First-principles data

Calculations on CdSeTe2Zn2 in I-4m2 with HSE06 yield a theoretical band gap of 1.68 eV.

Calculations on HfZr3C in Pm-3m (on the lattice of HfZr3O) with r²SCAN yield a theoretical band gap of 0.00 eV.

With HSE06, we obtain for Cr2MoNb2Ta in Cmmm (+1.2% biaxial strain in the (010) plane) a theoretical band gap of 0.00 eV.

With HSE06, we obtain for Sr2ZnO2Cl2 in I4/mmm a theoretical band gap of 3.35 eV. In the lab, it shows a band gap of 3.66 eV (powder, 295 K, diffuse reflectance).

Calculations on Hg4SSe4Zn in Imm2 with HISS yield a theoretical band gap of 0.57 eV.

Calculations on HfO3Sn in R3m (-4.5% biaxial strain in the (0001) plane) with WC yield a theoretical band gap of 2.67 eV.

Calculations on BrCl2K in R-3m with HISS yield a theoretical band gap of 4.32 eV.

Calculations on AlMoZn2 in P4/mmm (+3% shear strain between [100] and [001]) with r²SCAN yield a theoretical band gap of 0.00 eV.